Calculated properties

crystal  space group  system  measured  theory  calculated electronic band gap [eV]
K₄ZnNiSe₄  C2/m  -  -  RS-DDH  1.62
CuAu-I Ga₀.₅Al₀.₅As  -  under 8 GPa  -  DD-PBE0  1.76
BaSr₃H₄N₄  Imm2  -  -  DD-r2SCANH+SOC  3.21
ordered TaTe₁.₅Se₀.₅  P3̄m1  -  -  HSE06+D3(BJ)  0.00
BaCo₂F₆  P3̄1m  ε_[112̄0] = +2.4%, uniaxial  -  MS-B86bl  2.05
Ti₂PtS₃Se₃  P3m1  -  -  HISS  0.66
K₂PdS₂  Immm  -  -  GW (G0W0@PBE)  2.47
Mg2HfZrN4  P2/m  +2.4% biaxial strain in the (010) plane  -  HSE06  2.03
Cu₃Al₅  P6̄m2  -  -  HSE06  0.00
Ba₂HfZrO₆  Fm3̄m  under 20 GPa  -  DD-r2SCANH  5.90
chalcopyrite AgAlS₂  -  under biaxial strain of -1.2% in the (001) plane  unstrained AgAlS2 (chalcopyrite, I-42d): band gap = 3.13 eV  GLLB-SC  3.80
Zr₃PtS₄Se₂Te₂  P1  -  -  HSE06+D3(BJ)  0.74
TiNbGe  Pmm2  -  -  HISS  0.00
TaAs  I4₁md  under 12 GPa  -  HSEsol  0.00
Ba₂AlAsO₆  Fm3̄m  -  -  DD-r2SCANH  3.06
CuAuSn  I4/mmm  (001) biaxial strain, ε_∥ = +1.5%, ε_⊥ = 0  -  HSE06  0.00
CsAuCdTe2  Cmme  -  -  HSE06  2.56
ordered Ga₁.₅Al₀.₅O₃  R3̄  -  Ga1.5Al0.5O3 (alloy, monoclinic beta, C2/m): band gap = 5.15 eV (film, XPS energy loss onset)  LDA  2.96
HfNiCuSi₂  I4̄m2  -  -  HSE06  0.00
LuYO4  Cm  -  -  HSE06  5.86
Zr₂As  I4/mmm  ε_[001] = +2%, uniaxial  -  HSE06  0.00
NaSrTlCl₆  P312  -  -  HISS  3.99
Tl2Ga2Se3Te  R3m  +2.4% biaxial strain in the (0001) plane  -  r2SCAN+D3(BJ)  0.21
Cr2SiMoC4  P3m1  -  -  HSE06  0.00